[MACE-MPA-0 (machine-learned potential)] cristobalite-type AlPO4 in I-4: elastic stiffness constant C44 = 17.63 GPa, Hill-averaged Poisson ratio = 0.116, polycrystalline P-wave velocity = 5.135 km s⁻¹, aggregate shear-wave velocity VS = 3.384 km s⁻¹, Debye temperature ΘD from the average sound velocity = 434.4 K; vs observed: AlPO4 (α-quartz type, P3121): Poisson's ratio = 0.09 (298 K, Hill average from single-crystal constants, ultrasonic pulse), longitudinal speed of sound = 5.29 km/s (298 K, Hill average from single-crystal constants, ultrasonic pulse), transverse speed of sound = 3.55 km/s (298 K, Hill average from single-crystal constants, ultrasonic pulse), Debye temperature = 492.5 K (298 K, from elastic constants, ultrasonic pulse)
[PET-OMat-S+D3(BJ) (machine-learned potential)] InS in P-6m2, on the lattice of InSe: elastic stiffness constant C44 = 6.00 GPa, Hill-averaged Poisson ratio = 0.186
[GFN1-xTB (tight binding)] ordered Ge0.25Si0.75 in P-4m2: elastic stiffness constant C44 = 52.02 GPa
[PET-MAD-S 1.6+D3(BJ) (machine-learned potential)] ordered AlP0.6Sb0.4 in R3m: elastic stiffness constant C44 = 34.43 GPa, Hill-averaged Poisson ratio = 0.270, empirical Vickers hardness estimate = 5.609 GPa, polycrystalline P-wave velocity = 5.946 km s⁻¹, aggregate shear-wave velocity VS = 3.340 km s⁻¹, Debye temperature ΘD from the average sound velocity = 386.3 K
[PET-OMAD-S (machine-learned potential)] InSc2Y2N5 in I4/mmm: elastic stiffness constant C44 = 122.1 GPa, Hill-averaged Poisson ratio = 0.218, polycrystalline P-wave velocity = 7.575 km s⁻¹, aggregate shear-wave velocity VS = 4.550 km s⁻¹, Debye temperature ΘD from the average sound velocity = 640.9 K
[LDA] MoPtSi in F-43m: elastic stiffness constant C44 = 11.99 GPa, Hill-averaged Poisson ratio = 0.482, polycrystalline P-wave velocity = 4.607 km s⁻¹, aggregate shear-wave velocity VS = 0.855 km s⁻¹, Debye temperature ΘD from the average sound velocity = 114.0 K
[SevenNet-0 (machine-learned potential)] NbVLi2O6 in R3: elastic stiffness constant C44 = 14.71 GPa, Hill-averaged Poisson ratio = 0.402, polycrystalline P-wave velocity = 5.306 km s⁻¹, aggregate shear-wave velocity VS = 2.152 km s⁻¹, Debye temperature ΘD from the average sound velocity = 331.1 K
[SevenNet-l3i5 (machine-learned potential)] Al2Nb3Ti3C4 in P3m1: elastic stiffness constant C44 = 78.75 GPa, Hill-averaged Poisson ratio = 0.293, polycrystalline P-wave velocity = 7.345 km s⁻¹, aggregate shear-wave velocity VS = 3.974 km s⁻¹, Debye temperature ΘD from the average sound velocity = 558.3 K
[PET-OMat-S (machine-learned potential)] Ni5PtCoFe7 in P4mm: elastic stiffness constant C44 = 128.5 GPa, Hill-averaged Poisson ratio = 0.220, polycrystalline P-wave velocity = 5.097 km s⁻¹, aggregate shear-wave velocity VS = 3.053 km s⁻¹, Debye temperature ΘD from the average sound velocity = 446.2 K
[GFN1-xTB (tight binding)] In3PAs2 in I-4m2: elastic stiffness constant C44 = 21.44 GPa, Hill-averaged Poisson ratio = 0.366, empirical Vickers hardness estimate = 2.546 GPa, polycrystalline P-wave velocity = 3.887 km s⁻¹, aggregate shear-wave velocity VS = 1.787 km s⁻¹, Debye temperature ΘD from the average sound velocity = 198.5 K
[PET-OMat-S (machine-learned potential)] Sn2Au3Co3 in P-6m2: elastic stiffness constant C44 = 45.39 GPa, Hill-averaged Poisson ratio = 0.419
[PET-OMAD-S (machine-learned potential)] Cs2SiBrI5 in I4mm: elastic stiffness constant C44 = 7.82 GPa, Hill-averaged Poisson ratio = 0.257, polycrystalline P-wave velocity = 1.975 km s⁻¹, aggregate shear-wave velocity VS = 1.129 km s⁻¹, Debye temperature ΘD from the average sound velocity = 110.2 K
[PBE] In in Fm-3m: elastic stiffness constant C44 = 8.15 GPa
[SevenNet-0 (machine-learned potential)] In2GaAlS6 in P-6m2: elastic stiffness constant C44 = 30.46 GPa, Hill-averaged Poisson ratio = 0.375, polycrystalline P-wave velocity = 4.948 km s⁻¹, aggregate shear-wave velocity VS = 2.216 km s⁻¹, Debye temperature ΘD from the average sound velocity = 267.3 K
[SevenNet-l3i5 (machine-learned potential)] dhcp Pd: elastic stiffness constant C44 = 43.16 GPa
[PET-MAD-S 1.6 (machine-learned potential)] Ru2MoTi in P4/mmm: elastic stiffness constant C44 = 81.40 GPa, Hill-averaged Poisson ratio = 0.334, polycrystalline P-wave velocity = 5.426 km s⁻¹, aggregate shear-wave velocity VS = 2.711 km s⁻¹, Debye temperature ΘD from the average sound velocity = 370.5 K
[PET-OMat-S (machine-learned potential)] hexagonal Y2O3 in P-3m1: elastic stiffness constant C44 = 73.05 GPa, Hill-averaged Poisson ratio = 0.369, polycrystalline P-wave velocity = 5.986 km s⁻¹, aggregate shear-wave velocity VS = 2.725 km s⁻¹, Debye temperature ΘD from the average sound velocity = 381.8 K; vs observed: Y2O3 (Ia-3): Poisson's ratio = 0.3, longitudinal speed of sound = 6.931 km/s (polycrystal, 99.7% dense, ultrasonic), transverse speed of sound = 3.712 km/s (polycrystal, 99.7% dense, ultrasonic); Y2O3 (cubic, Ia-3): Debye temperature = 465 K (single crystal)
[LDA] ordered HgS0.5Se0.5 in R3m, keeping the Cd2SSe lattice (remark: doubtful): elastic stiffness constant C44 = 10.97 GPa, Hill-averaged Poisson ratio = 0.415, polycrystalline P-wave velocity = 3.276 km s⁻¹, aggregate shear-wave velocity VS = 1.251 km s⁻¹, Debye temperature ΘD from the average sound velocity = 143.2 K
[PBE] B2 AlRu in Pm-3m: elastic stiffness constant C44 = 124.6 GPa, Hill-averaged Poisson ratio = 0.277, polycrystalline P-wave velocity = 6.649 km s⁻¹, aggregate shear-wave velocity VS = 3.694 km s⁻¹, Debye temperature ΘD from the average sound velocity = 513.3 K; vs observed: Poisson's ratio = 0.28 (polycrystal, experimental column of Table 8)
[PBEsol] MnLiKS2 in I-4m2 (remark: not the ground state): elastic stiffness constant C44 = 7.07 GPa, largest atomic spin magnetic moment = 4.165 μ_B, Hill-averaged Poisson ratio = 0.291, polycrystalline P-wave velocity = 4.337 km s⁻¹, aggregate shear-wave velocity VS = 2.354 km s⁻¹, Debye temperature ΘD from the average sound velocity = 284.4 K
[PBEsol] CdCuMg2 in Fm-3m, keeping the Mg2AuCd lattice: elastic stiffness constant C44 = 42.70 GPa, Hill-averaged Poisson ratio = 0.328
[PET-OMat-S (machine-learned potential)] TaW6Mo in R-3m: elastic stiffness constant C44 = 132.4 GPa, Hill-averaged Poisson ratio = 0.306, polycrystalline P-wave velocity = 5.019 km s⁻¹, aggregate shear-wave velocity VS = 2.655 km s⁻¹, Debye temperature ΘD from the average sound velocity = 348.3 K
[PET-OMat-S (machine-learned potential)] SnMgN2 in P-6m2: elastic stiffness constant C44 = 109.5 GPa
[PET-MAD-S 1.6 (machine-learned potential)] Zr5C2N3 in R-3m: elastic stiffness constant C44 = 172.2 GPa, Hill-averaged Poisson ratio = 0.214, polycrystalline P-wave velocity = 7.788 km s⁻¹, aggregate shear-wave velocity VS = 4.698 km s⁻¹, Debye temperature ΘD from the average sound velocity = 666.0 K